At the r2SCAN level, orthorhombic MoWBC2 [Pmm2] (superlattice, 2/2 stacking) shows a calculated band gap of 0.00 eV.
At the PBEsol level, trigonal LuScCu2Si2 [P-3m1] (superlattice, 1/1 stacking) shows a calculated band gap of 0.00 eV.
According to HSE06, tetragonal USbSe [P4/nmm] has a calculated band gap of 0.00 eV.
At the HISS level, tetragonal Co4Fe2AlGa [P4/mmm] (superlattice, 1/1 stacking) shows a calculated band gap of 0.00 eV.
According to PBEsol, hexagonal Cs5KAs2 [P-6m2] has a calculated band gap of 0.00 eV.
At the SCAN level, hexagonal scandium monoselenide (ScSe) [P6_3/mmc] shows a calculated band gap of 0.00 eV.
At the rSCAN level, orthorhombic PdCd2Cu2Au2 [Pmm2] (superlattice, 1/1 stacking) shows a calculated band gap of 0.00 eV.
According to r²SCAN+rVV10, trigonal PtTeS [P3m1] has a calculated band gap of 0.00 eV.
According to HSE06, hexagonal AgCuIn2 [P-6m2] has a calculated band gap of 0.00 eV.
At the HSE06 level, cubic Cu3AsS4 [P-43m] shows a calculated band gap of 0.00 eV. Measurements on Cu3AsS4 (Pmn21) find a band gap of 1.24 eV.
According to PBEsol, tetragonal BaAg2SbAs [I4mm] (superlattice, 3/3 stacking) has a calculated band gap of 0.00 eV.
At the PBEsol level, tetragonal Ga2VPO8 [P-4] (superlattice, 1/1 stacking) shows a calculated band gap of 3.53 eV.